Al2As2GaInSb2 [Pm, No. 6] was studied in QSGW, where its calculated band gap Eg equals 1.13 eV.
Within DFT-HSE06, MgTe2 [Pnnm, No. 58] is found to have a calculated band gap Eg of 1.44 eV.
Within DFT-HSE06, InN3Sc2 [Immm, No. 71] is found to have a calculated band gap Eg of 2.26 eV.
Within DFT-PBEsol, Ga5InSb6 [P3m1, No. 156] (under biaxial strain of -2% in the (10-10) plane) is found to have a calculated band gap Eg of 0.00 eV.
Mg2ScCu [P4mm] was studied in DFT (LDA), where its calculated band gap Eg equals 0.00 eV.
CSi [P42/mnm, No. 136] ([100] axis strained uniaxially by -1%) was studied in DFT (LDA), where its calculated band gap Eg equals 1.93 eV. In the lab, unstrained CSi (2H, P63mc) shows a band gap of 3.2 eV.
Lu2O5Si [I41/amd, No. 141] (keeping the Sc2SiO5 lattice) was studied in mBJ, where its calculated band gap Eg equals 4.51 eV. In experiments on unstrained Lu2O5Si (C2/c), the optical gap is 6.6 eV (8 K).
KSe [Immm] was studied in GW (G0W0 from PBEsol), where its calculated band gap Eg equals 2.95 eV.
BaSi [Cmcm] was studied in DFT-HSE06, where its calculated band gap Eg equals 0.00 eV.
Within DD-r2SCANH, O4VY [I41/amd, No. 141] (under biaxial strain of -4.5% in the (001) plane) is found to have a calculated band gap Eg of 5.45 eV. Experiment gives unstrained O4VY (I41/amd) a band gap of 3.5 eV.
Ag2Al2SSe2Te [P1, No. 1] (at 2 GPa) was studied in mBEEF, where its calculated band gap Eg equals 2.08 eV.
FH2MgRb [P4/mmm, No. 123] ([110] axis strained uniaxially by +2.25%) was studied in SOGGA11, where its calculated band gap Eg equals 2.46 eV.
orthorhombic KNbO3 (+1.12% shear deformation between [001] and [100]) was studied in HISS, where its calculated band gap Eg equals 4.18 eV.
Within DFT-HSE06, Cd5HgTe8Zn2 [P3m1, No. 156] is found to have a calculated band gap Eg of 1.15 eV.
Within RS-DDH, LaVO4 [P4/nbm] (at 3 GPa) is found to have a calculated band gap Eg of 4.53 eV. As measured, LaVO4 (monoclinic monazite, P21/c) at ambient pressure has a band gap of 3.4 eV (powder, 300 K, diffuse reflectance).
AgLi [R-3m, No. 166] was studied in HISS, where its calculated band gap Eg equals 0.00 eV.
Ba3O4Sr [Pm-3m, No. 221] was studied in DFT-HSE06, where its calculated band gap Eg equals 3.46 eV.
Within DFT-HSE06, CuLiP6Si4 [Cm, No. 8] is found to have a calculated band gap Eg of 0.53 eV.
Y4SeS5 [Cm] was studied in DFT-HSE06, where its calculated band gap Eg equals 2.38 eV.
GaInPSb [P3m1, No. 156] was studied in PBEsol+SOC, where its calculated band gap Eg equals 0.00 eV.
ilmenite-type O3SiZn [R-3, No. 148] ([1-100] axis strained uniaxially by -2.25%) was studied in DFT-PBEsol, where its calculated band gap Eg equals 3.91 eV.
Within rVV10, HfS2Se2Zr [P2/m, No. 10] is found to have a calculated band gap Eg of 0.42 eV.
Within TASK, AlAs2Ga [P21/m, No. 11] (keeping the GaAlP2 lattice) is found to have a calculated band gap Eg of 0.69 eV.
Within DFT (LDA), Mg4ZnO5 [I4/m] (+1.5% biaxial strain in the (100) plane) is found to have a calculated band gap Eg of 3.41 eV.
Within DFT-r2SCAN, Ag2CuAsS4 [I-42m] is found to have a calculated band gap Eg of 0.32 eV.
S7SeZn8 [P3m1, No. 156] was studied in HSE12+SOC, where its calculated band gap Eg equals 2.99 eV.
Within DFT-HSE06, GaHf2Pb3 [P-4m2, No. 115] (at 3 GPa) is found to have a calculated band gap Eg of 0.00 eV.
AgGeP [R3m, No. 160] (keeping the NaGeP lattice) was studied in DFT-PBEsol, where its calculated band gap Eg equals 0.00 eV.
Within DD-RSH-CAM, AgAlSO5 [C2/c] is found to have a calculated band gap Eg of 6.76 eV.
Within PBE0, IrNaSSe [R3m, No. 160] is found to have a calculated band gap Eg of 1.97 eV.
BrCl2K [R-3m, No. 166] was studied in HISS, where its calculated band gap Eg equals 4.32 eV.
At4BeZn [C2, No. 5] was studied in rVV10, where its calculated band gap Eg equals 1.90 eV.